{"compound": "GeAs2", "space_group": "Pa-3", "method": "vdW-DF-cx", "near-Fermi-level density of states (DOS, window half-width ≈ 0.4 eV) [states/eV per atom]": 0.387}
{"compound": "PbH₄", "space_group": "C2/c, #15", "system": "at 2 GPa", "method": "rev-vdW-DF2", "calculated bandgap energy [eV]": 3.1}
{"compound": "MgCo₂In", "space_group": "P4/mmm, #123", "method": "MACE-MPA-0 (machine-learned potential)", "arithmetic mean of the Voigt and Reuss shear moduli [GPa]": 50.07, "Hill Young's modulus EH [GPa]": 129.4, "c11 [GPa]": 194.1, "c12 [GPa]": 35.06, "c13 [GPa]": 90.57, "c33 [GPa]": 118.3}
{"compound": "V2CTe", "space_group": "P63/mmc", "method": "PBEsol", "lowest zone-center optical phonon frequency (negative if imaginary) [cm-1]": 63.19}
{"compound": "RbAmO₂F₂", "space_group": "R-3m, #166", "system": "+0.75% biaxial strain in the (11-20) plane", "method": "PBEsol", "largest atomic spin magnetic moment [Bohr magnetons]": 3.398, "strain energy per atom [meV per atom]": 0.442, "mean in-plane stress σ∥ (positive = tensile) [GPa]": 0.541}
{"compound": "NbO", "space_group": "Pm-3m, #221", "method": "LDA (VWN)", "near-Fermi-level density of states (DOS, window half-width ≈ 0.2 eV) [states/eV per atom]": 0.388}
{"compound": "Sr₃Pb₅O₈", "space_group": "I4mm, #107", "method": "DD-r²SCANH", "strong-absorption onset (α = 10 μm⁻¹) [eV]": 3.515, "reflectivity at 589 nm [%]": 17.08, "refractive index n (λ = 589 nm)": 2.409, "extinction coefficient k at 589 nm": 0.000, "refractive index n (λ = 193 nm)": 2.134, "extinction coefficient k at 193 nm": 1.454}
{"compound": "tetragonal AgInS₂", "system": "+2.25% biaxial strain in the (001) plane", "method": "PET-OMAD-S (machine-learned potential)", "cell volume per atom [A^3/atom]": 24, "measured": "unstrained AgInS2 (I-42d): volume = 24.16 Å³/atom (diffraction)"}
{"compound": "C₈H₁₂N₄", "space_group": "P-1, #2", "system": "+1.2% uniaxial strain along [001]", "method": "HSE06+D3", "remark": "doubtful", "directional harmonic mean hole mass ⟨1/mh*⟩⁻¹ [m₀]": 8.378}
{"compound": "FePt₃Ni₈", "space_group": "P2/m, #10", "system": "+3% biaxial strain in the (100) plane, other dimensions held", "method": "SevenNet-l3i5 (machine-learned potential)", "strain energy per atom [meV per atom]": 28.92, "mean in-plane stress σ∥ (positive = tensile) [GPa]": 11.78}
{"compound": "BaAg₂As₂", "space_group": "I4/mmm, #139", "system": "+1.6% uniaxial strain along [001]", "method": "MS-B86bl", "near-Fermi-level density of states (DOS, window half-width ≈ 0.2 eV) [states/eV per atom]": 0.387, "strain energy per atom [meV per atom]": 1.016, "stress along the uniaxial loading direction (positive for tension) [GPa]": 0.663}
{"compound": "Li3AsS3Te", "space_group": "R3m", "method": "HSE06", "calculated bandgap energy [eV]": 2.4}
{"compound": "Cr2FePt9", "space_group": "P4/mmm", "method": "BEEF-vdW", "near-Fermi-level density of states (DOS, window half-width ≈ 0.4 eV) [states/eV per atom]": 1.145, "spin polarisation of the electronic states near the Fermi level [%]": 29.10, "largest atomic spin magnetic moment [Bohr magnetons]": 3.315}
{"compound": "ilmenite-type MgTiO₃", "system": "-4.5% uniaxial strain along [0001], other dimensions held", "method": "HSE06", "mean nearest-neighbour distance [Å]": 1.886, "minimum first-shell distance around Ti [Å]": 1.855, "longest Ti–neighbour distance in the first coordination sphere [Å]": 2.057}
{"compound": "Tm₂O₂Se", "space_group": "P-3m1, #164", "method": "r2SCAN", "near-Fermi-level density of states (DOS, window half-width ≈ 0.2 eV) [states/eV per atom]": 0.782, "spin polarisation of the electronic states near the Fermi level [%]": -89.72, "largest atomic spin magnetic moment [Bohr magnetons]": 1.857}
{"compound": "Pd6MnNiS8", "space_group": "P2/m", "system": "+1% uniaxial strain along [100]", "method": "HSE06", "largest atomic spin magnetic moment [Bohr magnetons]": 4.318}